DFT results

1. ordered Sn<sub>0.5</sub>Ge<sub>0.25</sub>Si<sub>0.25</sub> (space group P3m1), [0001] axis strained uniaxially by +1%: GGA-PBEsol density of electronic states g(E) within roughly 0.2 eV on either side of the Fermi level 0.261 states/eV per atom
2. TaWMoN<sub>3</sub> (space group P3m1): PET-MAD-S 1.6 (machine-learned potential) bulk modulus K 286 GPa
3. Pb<sub>2</sub>TiSnO<sub>6</sub> (space group P4mm): rVV10 elastic constant C<sub>13</sub> 67.42 GPa, elastic constant C<sub>33</sub> 52.10 GPa, elastic constant C<sub>44</sub> 38.11 GPa, Poisson's ratio (Voigt–Reuss–Hill average) 0.292
4. TiRuNi<sub>2</sub>Si<sub>8</sub> (space group P2/m), at 2 GPa: GGA-PBEsol mean atomic volume 13.9 A^3/atom
5. ordered AlAs<sub>0.75</sub>P<sub>0.25</sub> (space group P-43m): GGA-PBEsol (remark: without LO-TO splitting) highest phonon wavenumber at q = 0 (without LO–TO splitting) 396 cm⁻¹
6. bcc arsenic: PBE+D3 bulk modulus K 84 GPa [lab value: As (R-3m): bulk modulus = 41.2 GPa (single crystal, single-crystal X-ray diffraction in helium at room temperature)]
7. zinc-blende tin carbide (space group F-43m): GGA-PBEsol mean atomic volume 15.9 A^3/atom
8. NaScZr2O6 (space group I-42m): BLYP direction-averaged hole mass m<sub>h</sub> (harmonic mean) 1.298 m_0
9. NaLiNb<sub>2</sub>O<sub>6</sub> (space group R3), under biaxial strain of -1% in the (0001) plane: GGA-PBEsol calculated E<sub>g</sub>^dir 3.194 eV
10. MnTe (space group I-4m2): GGA-PBEsol Debye temperature derived from elastic moduli 144.8 K [lab value: MnTe (P63/mmc): Debye temperature = 166 K (calorimetric, from heat capacity at 80 to 100 K)]
11. Cs<sub>3</sub>La<sub>3</sub>Si<sub>2</sub>Cl<sub>4</sub> (space group Cc): GGA-PBE bulk modulus K 18 GPa
12. MgZnSi<sub>2</sub>As<sub>4</sub> (space group I-4), -3.6% strain along the [110] axis, no transverse cell relaxation: GGA-PBEsol direction-averaged hole mass m<sub>h</sub> (harmonic mean) 0.221 m_0, strain energy per atom 11.48 meV/atom, applied uniaxial stress (σ > 0 for tension) -4.608 GPa